Q: What does HSE06+D3 give for S₄SnZr (C2/c, monoclinic)?
A: The unit-cell parameter a is 12.15 angstrom, the b-axis lattice constant is 7.372 angstrom, the length of lattice vector c is 6.328 angstrom, the ρ is 3.963 g/cm^3, the mean distance to the closest neighbouring atom is 2.521 angstrom and the β angle of the conventional unit cell is 91.04 degrees.

Q: What does GGA-PBEsol give for a (10-10) slab of Ga₂InNi₂ (roughly 11 angstroms thick, using the ordered phase's crystallographic axes)?
A: The unit-cell parameter a is 4.231 angstrom, the b-axis lattice constant is 4.827 angstrom, the mean distance to the closest neighbouring atom is 2.389 angstrom and the thickness between the outermost atoms is 9.616 angstrom.

Q: What does HSE give for Ge₄P₄Ru (P1, triclinic)?
A: The unit-cell parameter a is 5.064 angstrom, the b-axis lattice constant is 5.758 angstrom, the length of lattice vector c is 6.320 angstrom, the ρ is 5.297 g/cm^3, the mean distance to the closest neighbouring atom is 2.335 angstrom and the Ge–neighbour distance averaged over the 4 closest atoms is 2.377 angstrom.

Q: What does r²SCAN give for CdCl₆MnNa₂ (R3, rhombohedral)?
A: The unit-cell parameter a is 6.757 angstrom and the length of lattice vector c is 17.85 angstrom.

Task: estimate the r²SCAN result for Mg5Ag6Cd (C2/m) (remark: doubtful: the k-mesh, or the interpolation on it, may be too coarse).
Answer: unit-cell parameter a 8.137 angstrom, b-axis lattice constant 14.03 angstrom and length of lattice vector c 4.666 angstrom

Q: What does r²SCAN give for Sc7Co2Se2 (Imm2)?
A: The unit-cell parameter a is 3.568 angstrom, the b-axis lattice constant is 13.90 angstrom, the length of lattice vector c is 8.621 angstrom, the ρ is 4.586 g/cm^3, the mean distance to the closest neighbouring atom is 2.647 angstrom and the shortest interatomic distance is 2.538 angstrom.

Task: estimate the r²SCAN result for the Pb_In defect (4-fold site) in In₇Ni₃ (Im-3m, cubic) (1 of 28 replaced).
Answer: unit-cell parameter a 9.196 angstrom, doped-site bond distance d_avg, averaged over the 4 nearest neighbours 2.677 angstrom and change in average atomic volume 0.461 %

Task: estimate the HSE result for WAlO4 (C2/m).
Answer: unit-cell parameter a 9.097 angstrom, b-axis lattice constant 5.707 angstrom, length of lattice vector c 4.552 angstrom, ρ 7.730 g/cm^3, mean distance to the closest neighbouring atom 1.897 angstrom and β angle of the conventional unit cell 92.38 degrees
In the lab, it shows a = 9.069, b = 5.705, c = 4.541 Å (X-ray diffraction, on the paper's own axes) and a density of 7.69 g/cm³ (single crystal).

Q: What does r²SCAN give for Co₂Si₃V (R3m, rhombohedral)?
A: The unit-cell parameter a is 3.743 angstrom, the length of lattice vector c is 19.07 angstrom, the ρ is 5.449 g/cm^3, the mean distance to the closest neighbouring atom is 2.307 angstrom and the shortest interatomic distance is 2.294 angstrom.

Q: What does r²SCAN give for La substituting for Ba in Ba2Zn7In (C222) (1 in 6)?
A: The unit-cell parameter a is 6.324 angstrom, the b-axis lattice constant is 6.385 angstrom, the length of lattice vector c is 11.04 angstrom, the doped-site bond distance d_avg, averaged over the 17 nearest neighbours is 3.466 angstrom and the change in average atomic volume is -2.121 %.

Task: estimate the r²SCAN result for Na2MnGeO4 (Pc).
Answer: unit-cell parameter a 5.403 angstrom, b-axis lattice constant 5.755 angstrom and length of lattice vector c 8.911 angstrom

Q: What does r²SCAN give for the B_P defect in P₃Pd (Im-3, cubic) (1 of 24 replaced)?
A: The unit-cell parameter a is 8.126 angstrom, the doped-site bond distance d_avg, averaged over the 4 nearest neighbours is 2.171 angstrom and the change in average atomic volume is -1.966 %.

Task: estimate the r²SCAN result for N₃Sc₄Zn (P6₃/mmc, hexagonal).
Answer: unit-cell parameter a 3.190 angstrom and length of lattice vector c 24.66 angstrom

Q: What does r²SCAN give for SnGe4Se3Te2 (I4mm)?
A: The unit-cell parameter a is 4.149 angstrom, the length of lattice vector c is 30.03 angstrom, the ρ is 5.791 g/cm^3, the mean distance to the closest neighbouring atom is 2.680 angstrom and the average Se nearest-neighbor distance is 2.553 angstrom.

Q: What does r²SCAN+D3(BJ) give for ReS₈VW₂ (Imm2, orthorhombic)?
A: The unit-cell parameter a is 3.139 angstrom, the b-axis lattice constant is 24.66 angstrom, the length of lattice vector c is 5.447 angstrom, the ρ is 6.784 g/cm^3, the mean distance to the closest neighbouring atom is 2.373 angstrom and the W–neighbour distance averaged over the 6 closest atoms is 2.399 angstrom.

Q: What does r²SCAN+D3(BJ) give for Sb substituting for W in WMo3Se8 (P-6m2) (1 in 4)?
A: The unit-cell parameter a is 3.346 angstrom, the length of lattice vector c is 25.87 angstrom, the doped-site bond distance d_avg, averaged over the 6 nearest neighbours is 2.655 angstrom and the change in average atomic volume is 2.075 %.